Ga2AlAsSb2 (Imm2), Si substituting for Al, 1 in 5
functional: DFT-PBEsol
lattice parameter along the a axis: 4.255 Å
b lattice parameter: 12.68 Å
c-axis length: 5.941 Å
average of the 4 shortest interatomic distances from the doping site: 2.542 Å
relative change in volume per atom: 0.214 %

Hf2Si (I4/mcm, tetragonal)
functional: DFT (LDA)
lattice parameter along the a axis: 6.454 Å
c-axis length: 5.105 Å
expt.: a = 6.553, c = 5.186 Å (polycrystal, X-ray powder diffraction)

CoNi2Si6 (Immm, orthorhombic), germanium-for-silicon substitution (Ge(Si)) (next to 2 Co and 2 Ni), 8.33% Ge
functional: DFT-PBE
lattice parameter along the a axis: 3.837 Å
b lattice parameter: 5.419 Å
c-axis length: 11.52 Å
average of the 4 shortest interatomic distances from the doping site: 2.388 Å
relative change in volume per atom: 1.709 %

TiSnS4, atomically thin sheet
functional: DFT-PBE
lattice parameter along the a axis: 3.558 Å
b lattice parameter: 6.305 Å
nearest-neighbor distance averaged over all atoms: 2.486 Å
thickness d from the bottommost to the topmost atom: 2.901 Å
mean Ti–neighbor distance (6 nearest neighbors): 2.470 Å

Sb4SeTe5 (C2/m, monoclinic)
functional: r2SCAN+D3(BJ)
lattice parameter along the a axis: 20.64 Å
b lattice parameter: 4.236 Å
c-axis length: 7.328 Å
crystallographic density D_x: 6.284 g/cm^3
nearest-neighbor distance averaged over all atoms: 2.999 Å
β (conventional cell): 96.82 degrees

wurtzite GaN (P63mc), Mn substituting for Ga, 1 in 18
functional: DFT-PBEsol
lattice parameter along the a axis: 3.184 Å
c-axis length: 5.195 Å
average of the 4 shortest interatomic distances from the doping site: 1.960 Å
relative change in volume per atom: 0.195 %

t-HfO2, under +1% of biaxial strain in the (001) plane
functional: DFT-PBE
lattice parameter along the a axis: 3.639 Å
c-axis length: 5.221 Å

Ga3Al2As4Sb (Cm, monoclinic), lead-for-gallium substitution (Pb(Ga)) (site 1 of 3), 1 in 9
functional: DFT-PBE
lattice parameter along the a axis: 7.237 Å
b lattice parameter: 4.178 Å
c-axis length: 17.11 Å
average of the 4 shortest interatomic distances from the doping site: 2.784 Å
relative change in volume per atom: 2.814 %

Ta2VN3 (P3, trigonal), titanium-for-tantalum substitution (Ti(Ta)) (site 2 of 4), 8.33% Ti
functional: DFT-PBE
lattice parameter along the a axis: 5.131 Å
c-axis length: 5.697 Å
average of the 6 shortest interatomic distances from the doping site: 2.153 Å
relative change in volume per atom: -0.667 %

YSc4InN6 (Cm), Hf substituting for Sc (site 3 of 4), 1 in 8
functional: DFT (r2SCAN)
lattice parameter along the a axis: 16.84 Å
b lattice parameter: 3.254 Å
c-axis length: 5.632 Å
average of the 6 shortest interatomic distances from the doping site: 2.239 Å
relative change in volume per atom: -0.019 %

Ni4AuCuSn2 (R-3m)
functional: DFT (r2SCAN)
lattice parameter along the a axis: 4.250 Å
c-axis length: 21.03 Å

Mo3Al2C (P4132)
functional: DFT-PBEsol
lattice parameter along the a axis: 6.825 Å
expt.: a = 6.866 Å (filled beta-Mn structure, cubic, 300 K, powder X-ray diffraction)

CdZnO2 (P3m1, trigonal), gallium-for-zinc substitution (Ga(Zn)), under -0.75% of biaxial strain in the (0001) plane (on the ordered crystal's own axes), 1 in 9
functional: DFT-PBEsol
lattice parameter along the a axis: 3.354 Å
c-axis length: 5.696 Å
average of the 4 shortest interatomic distances from the doping site: 1.896 Å
relative change in volume per atom: 0.335 %

moissanite-6H (SiC), phosphorus-for-silicon substitution (P(Si)) (site 3 of 3), 16.7% P
functional: DFT-PBE
lattice parameter along the a axis: 3.099 Å
c-axis length: 14.99 Å
average of the 4 shortest interatomic distances from the doping site: 1.855 Å
relative change in volume per atom: -1.053 %

Sc2O3 (C2/m, monoclinic)
functional: DFT (r2SCAN)
lattice parameter along the a axis: 11.82 Å
b lattice parameter: 3.152 Å
c-axis length: 6.757 Å

In3Ga5Se8 (Cm, monoclinic)
functional: PBE+D3(BJ)
lattice parameter along the a axis: 19.69 Å
b lattice parameter: 3.868 Å
c-axis length: 13.45 Å
crystallographic density D_x: 5.224 g/cm^3
nearest-neighbor distance averaged over all atoms: 2.513 Å
β (conventional cell): 124.7 degrees

AlAs
functional: DFT-PBEsol
lattice parameter along the a axis: 5.681 Å
crystallographic density D_x: 3.692 g/cm^3
nearest-neighbor distance averaged over all atoms: 2.460 Å
mean As–neighbor distance (4 nearest neighbors): 2.460 Å
expt.: a = 5.662 Å (cubic), density = 3.76 g/cm³ (cubic, 300 K)

matlockite-type BaFCl
functional: DFT (r2SCAN)
lattice parameter along the a axis: 4.399 Å
c-axis length: 7.229 Å
expt.: a = 4.39, c = 7.23 Å (E0_1 type)

Sn2Si3Ge5 (Cm, monoclinic), indium-for-tin substitution (In(Sn)) (site 2 of 2), 1 in 6
functional: DFT-PBE
lattice parameter along the a axis: 7.119 Å
b lattice parameter: 4.111 Å
c-axis length: 17.23 Å
average of the 4 shortest interatomic distances from the doping site: 2.648 Å
relative change in volume per atom: -0.329 %

CsSbO3 (Pm-3m, cubic), tin-for-antimony substitution (Sn(Sb)), 25% Sn
functional: DFT (r2SCAN)
lattice parameter along the a axis: 4.153 Å
average of the 6 shortest interatomic distances from the doping site: 2.145 Å
relative change in volume per atom: 1.435 %

α-CuAlCl4
functional: DFT (r2SCAN)
lattice parameter along the a axis: 5.404 Å
c-axis length: 10.02 Å
expt.: a = 5.441, c = 10.113 Å (single crystal, single-crystal X-ray diffraction)

BaSrTi2O6 (R3m, rhombohedral)
functional: DFT-PBEsol
lattice parameter along the a axis: 5.584 Å
c-axis length: 13.71 Å

Zr2Ti2VN5 (Imm2, orthorhombic)
functional: DFT-PBEsol
lattice parameter along the a axis: 3.065 Å
b lattice parameter: 4.361 Å
c-axis length: 15.29 Å
crystallographic density D_x: 6.486 g/cm^3
nearest-neighbor distance averaged over all atoms: 2.131 Å
mean Zr–neighbor distance (6 nearest neighbors): 2.200 Å

PtPdSi2 (P21/m), Ge substituting for Si (site 1 of 2), 6.25% Ge
functional: DFT (r2SCAN)
lattice parameter along the a axis: 5.597 Å
b lattice parameter: 3.570 Å
c-axis length: 6.023 Å
average of the 8 shortest interatomic distances from the doping site: 2.656 Å
relative change in volume per atom: 0.588 %

As2Se3 (C2/m, monoclinic)
functional: PBE+D3(BJ)
lattice parameter along the a axis: 13.24 Å
b lattice parameter: 3.750 Å
c-axis length: 9.274 Å
crystallographic density D_x: 5.611 g/cm^3
nearest-neighbor distance averaged over all atoms: 2.537 Å
β (conventional cell): 96.05 degrees
expt.: a = 13.37, b = 3.73, c = 9.31 Å (powder, diffraction, on the paper's own axes); As2Se3 (monoclinic, P21/c): density = 4.85 g/cm³ (single crystal, 293 K)

TiMoN (I41md)
functional: DFT-PBEsol
lattice parameter along the a axis: 4.189 Å
c-axis length: 8.082 Å
crystallographic density D_x: 7.391 g/cm^3
nearest-neighbor distance averaged over all atoms: 2.041 Å
min. internuclear distance: 2.034 Å

SnGeO4 (Pmn21, orthorhombic), aluminum-for-tin substitution (Al(Sn)), 1 in 4
functional: DFT-PBE
lattice parameter along the a axis: 3.032 Å
b lattice parameter: 9.258 Å
c-axis length: 4.598 Å
average of the 6 shortest interatomic distances from the doping site: 1.943 Å
relative change in volume per atom: -3.070 %

Hf3Nb2C5 (R-3m, rhombohedral), scandium-for-hafnium substitution (Sc(Hf)) (site 1 of 2), 11.1% Sc
functional: DFT (r2SCAN)
lattice parameter along the a axis: 3.230 Å
c-axis length: 39.65 Å
average of the 6 shortest interatomic distances from the doping site: 2.322 Å
relative change in volume per atom: -0.042 %

Hf2N2Se (P-3m1, trigonal)
functional: DFT (r2SCAN)
lattice parameter along the a axis: 3.601 Å
c-axis length: 6.614 Å
crystallographic density D_x: 10.37 g/cm^3
nearest-neighbor distance averaged over all atoms: 2.277 Å
min. internuclear distance: 2.122 Å

rocksalt SnSe
functional: DFT-PBEsol
lattice parameter along the a axis: 5.942 Å
expt.: a = 6.02 Å (cF8)

MgZnO2 (Pmn21, orthorhombic)
functional: DFT-PBEsol
lattice parameter along the a axis: 3.265 Å
b lattice parameter: 5.468 Å
c-axis length: 5.532 Å
crystallographic density D_x: 4.091 g/cm^3
nearest-neighbor distance averaged over all atoms: 1.946 Å
mean Zn–neighbor distance (4 nearest neighbors): 1.978 Å

LiPF6 (R-3, rhombohedral), arsenic-for-phosphorus substitution (As(P)), 1 in 4
functional: DFT (r2SCAN)
lattice parameter along the a axis: 4.816 Å
c-axis length: 12.70 Å
average of the 6 shortest interatomic distances from the doping site: 1.739 Å
relative change in volume per atom: 2.279 %